| Formula | Symmetry | Case | experiment | Method | Remark | Result |
|---|---|---|---|---|---|---|
| tetragonal LaLuNb$_{2}$O$_{8}$ | I$\bar{4}$ | - | - | HSE06 hybrid DFT | - | crystal density 6.681 g/cm3; average nearest-neighbor distance 1.950 angstrom; lattice parameter along the a axis 5.270 angstrom; lattice parameter c 11.23 angstrom; average bond length from La to its 8 closest atoms 2.469 angstrom; average bond length from Lu to its 8 closest atoms 2.365 angstrom |
| cubic LuNi$_{4}$Al | F$\bar{4}$3m | - | - | r2SCAN meta-GGA | - | crystal density 9.250 g/cm3; average nearest-neighbor distance 2.524 angstrom; lattice parameter along the a axis 6.794 angstrom; average Al-site bond length (16 nearest neighbors) 2.846 angstrom |
| cubic RaTe | Fm$\bar{3}$m | - | - | DFT (PBEsol) | - | average high-frequency dielectric constant 5.968; orientationally averaged refractive index in the long-wavelength limit 2.443; extraordinary minus ordinary refractive index 0.000 |
| Ge5S2Se2Te | R3m | - | - | DFT (PBEsol) | - | V/N 21.6 Å³/atom |
| Y2ZnIn | P4/mmm | -1.2% uniaxial strain along [001] | - | r2SCAN meta-GGA | without LO-TO splitting | highest optical phonon frequency at Γ 160 cm⁻¹ |
| RbK2WS4 | I-42m, #121 | - | - | DFT-LDA | - | V/N 26.6 Å³/atom |
| orthorhombic SrSnO$_{3}$ | Imma | +2.25% [001]/[100] shear strain | - | r2SCAN meta-GGA | without LO-TO splitting | highest optical phonon frequency at Γ 765 cm⁻¹ |
| orthorhombic Au$_{6}$LiAg | Cmmm | -1.5% axial strain in the [010] direction | - | DFT (PBEsol) | - | N(E) within ~0.2 eV of E$_{F}$ 0.280 states/eV per atom; strain energy 0.575 meV per atom; σ (uniaxial, tension positive) -0.791 GPa |
| wakefieldite (YVO$_{4}$) | - | - | volume 13.28 Å³/atom (diffraction) | r2SCAN meta-GGA | - | V/N 13.3 Å³/atom |
| tetragonal Na$_{2}$ZnSiS$_{4}$ | I$\bar{4}$ | - | - | r2SCAN+D3(BJ)-ATM | - | m$_{e}$* 0.31 mₑ |
| orthorhombic ordered Hg$_{0.25}$Mg$_{0.75}$Se | Amm2 | - | - | SevenNet-0+D3(BJ) (machine-learned potential) | - | formation energy from the elements -0.96 eV/atom |
| trigonal GeSn$_{6}$C | P3m1 | (0001) biaxial strain, ε = +2.4% | - | PET-MAD-S 1.6 (machine-learned potential) | - | lowest q = 0 optical phonon frequency ν$_{opt}$ (minus sign if imaginary) 28.28 cm⁻¹ |